Simulation summary

GeSnTe2 (space group Cm)
functional: r²SCAN
cell volume per atom: 30.5 Å^3/atom

CoFe3Ni8 (space group P2/m), under biaxial strain of -1.5% in the (010) plane
functional: MEAM (force field)
cell volume per atom: 11.1 Å^3/atom

Ga3PAsSb (space group Imm2)
functional: PET-MAD-S 1.6 (machine-learned potential)
elastic Debye temperature θD: 321.2 K

MoSSe, 2D sheet
functional: SCAN
remark: doubtful
ionization potential: 5.67 eV

K4P2Zn (space group R-3m), under biaxial strain of +0.5% in the (0001) plane
functional: revPBE
strain energy Es: 0.285 meV per atom
mean biaxial stress (tension positive): 0.237 GPa

N5Ti3Zr2 (space group R-3m)
functional: LDA
cell volume per atom: 10.1 Å^3/atom

Al2F8KTl (space group Cmmm)
functional: GGA-PBEsol
harmonic mean of the directional hole effective masses: 1.455 m0

ITl, 2D sheet
functional: r²SCAN
electron effective mass m*: 0.26 m0

CdSb2Si (space group P3m1)
functional: PET-MAD-S 1.6 (machine-learned potential)
compression modulus: 44 GPa

OSn (space group Cmc2_1)
functional: rev-vdW-DF2
cell volume per atom: 18.0 Å^3/atom
observed: volume 19.88 Å³/atom (diffraction)

BaO6Pb2Sn (space group P4/mmm)
functional: MACE-MPA-0 (machine-learned potential)
cell volume per atom: 16.0 Å^3/atom

Ag2Br5Cs2I (space group Fmm2)
functional: PET-OMat-S (machine-learned potential)
modulus of rigidity (Hill average): 4.01 GPa
polycrystalline Young's modulus (Hill): 10.71 GPa
polycrystalline Poisson's ratio ν (Hill average): 0.337
vL (polycrystal): 1.886 km s⁻¹
transverse elastic wave velocity in the polycrystal: 0.936 km s⁻¹
elastic Debye temperature θD: 94.20 K

TaNbMo2S8 (space group Pm)
functional: r2SCAN+D3(BJ)
shortest bond length from Ta to its first coordination sphere: 2.436 angstrom
longest Ta–neighbour distance in the first coordination sphere: 2.458 angstrom

BiGeSbTe4 (space group R3m), under biaxial strain of +1% in the (0001) plane
functional: rev-vdW-DF2
a-axis lattice constant: 4.358 angstrom
cell parameter along the c axis: 41.11 angstrom
ρ: 6.734 g/cc
avg. NN distance rNN: 3.021 angstrom
shortest bond length from Sb to its first coordination sphere: 3.042 angstrom
longest Sb–neighbour distance in the first coordination sphere: 3.172 angstrom

AuIO4 (space group I-42m)
functional: HSE
calculated VBM–CBM gap: 0.00 eV

cubic O3SrTi
functional: LDA+U
cell volume per atom: 11.7 Å^3/atom
observed: volume 11.85 Å³/atom (diffraction)